PET-MAD-S 1.6 (machine-learned potential) run on monoclinic Y₃Sc₃AsS₅ in Cm finished: volume per atom = 20 A^3/atom
DFT (PBEsol) run on hexagonal DyZnAl in P6̄2m finished: volume per atom = 20 A^3/atom
DFT (r2SCAN) run on tetragonal Ru₂TiNiAl₄ in P4mm finished: volume per atom = 14 A^3/atom
DFT (r2SCAN) run on hexagonal Cu₃Bi in P6₃/mmc finished: volume per atom = 16 A^3/atom
r2SCAN+D3(BJ) run on monoclinic As₂Se₃ in C2/m, under 3 GPa finished: volume per atom = 22 A^3/atom [measured: As2Se3 (C2/m) at ambient pressure: volume = 23.13 Å³/atom (diffraction)]
MACE-MPA-0 (machine-learned potential) run on tetragonal Mn₅SeTe₄ in I4̄m2 (remark: not the ground state) finished: volume per atom = 32 A^3/atom
PET-OMat-S+D3(BJ) (machine-learned potential) run on triclinic C₁₄H₁₆N₂Te₆ in P1̄, under 4 GPa finished: volume per atom = 11 A^3/atom
BEEF-vdW run on Mg3HgZn4Se8 in P3m1, -2% biaxial strain in the (0001) plane finished: volume per atom = 25 A^3/atom
PET-OMat-S (machine-learned potential) run on orthorhombic TiCo₂CuAlGa in Pmm2, ordered Pmm2 structure with 50% unlike-atom pairs finished: volume per atom = 13 A^3/atom
r2SCAN+SOC run on trigonal Ni₂AuIn₂ in P3m1, under 16 GPa finished: volume per atom = 15 A^3/atom
DFT (PBEsol) run on trigonal ScInPbCl₆ in P312, +0.5% uniaxial strain parallel to [0001] finished: volume per atom = 31 A^3/atom
DFT-LDA run on joséite-B (Bi₄Te₂S) finished: volume per atom = 31 A^3/atom
DFT (PBEsol) run on monoclinic In₂GaAlSb₂As₂ in Cm, -0.8% uniaxial strain parallel to [001] finished: volume per atom = 28 A^3/atom
PET-MAD-S 1.6 (machine-learned potential) run on Sr2ZnPSb in Cmc21, at 4 GPa finished: volume per atom = 26 A^3/atom
DFT (PBEsol) run on MnP-type NiSi in Pnma finished: volume per atom = 12 A^3/atom [measured: volume = 12.09 Å³/atom (diffraction)]
hybrid DFT (HSE06) run on orthorhombic Ni₃Zn₃Ga₂ in Pmmm finished: volume per atom = 13 A^3/atom
MACE-MPA-0+D3(BJ) (machine-learned potential) run on monoclinic C₇H₄NiO₂S₇ in C2/c, under 4 GPa finished: volume per atom = 14 A^3/atom [measured: C7H4NiO2S7 (C2/c) at ambient pressure: volume = 15.38 Å³/atom (diffraction)]
r2SCAN+D3(BJ) run on tetragonal Ca₇Bi₃O₂ in I4/mmm, +1.6% biaxial strain parallel to (001) finished: volume per atom = 25 A^3/atom
hybrid DFT (HSE06) run on orthorhombic RbNaMgCdBi₂ in Pmm2 finished: volume per atom = 34 A^3/atom
HSEsol run on tetragonal Ti₅Fe₄Au in P4/mmm finished: volume per atom = 13 A^3/atom
hybrid DFT (HSE06) run on tetragonal V₂PdAu in P4/mmm finished: volume per atom = 14 A^3/atom
PET-OMat-S (machine-learned potential) run on monoclinic PtFe₄Ni₃ in C2, +3% uniaxial strain parallel to [100] finished: volume per atom = 12 A^3/atom
DFT (r2SCAN) run on LaAlO in P4/nmm finished: volume per atom = 23 A^3/atom
MACE-MPA-0 (machine-learned potential) run on rhombohedral Ti₅Ga₂C₃ in R3̄m finished: volume per atom = 13 A^3/atom
SevenNet-0 (machine-learned potential) run on orthorhombic Sc₂TiN₃ in Cmmm finished: volume per atom = 11 A^3/atom
hybrid DFT (HSE06) run on tetragonal Ta₈Mo in I4/mmm finished: volume per atom = 18 A^3/atom
DFT (r2SCAN) run on hexagonal Rb₄KNaSb₂ in P6̄m2 finished: volume per atom = 44 A^3/atom
EAM (force field) run on monoclinic PdFe₆ in C2/m finished: volume per atom = 12 A^3/atom
MACE-MPA-0 (machine-learned potential) run on orthorhombic RhNiAgTi₃ in Amm2 finished: volume per atom = 15 A^3/atom
MACE-MPA-0 (machine-learned potential) run on Sn3Ge2Si3 in P3m1, at 2 GPa finished: volume per atom = 25 A^3/atom
DFT (r2SCAN) run on trigonal Ni₂Pd₄Cu₃Sn₃ in P3m1 finished: volume per atom = 15 A^3/atom
PET-OMAD-S (machine-learned potential) run on BaYNaTe3 in Cmcm finished: volume per atom = 33 A^3/atom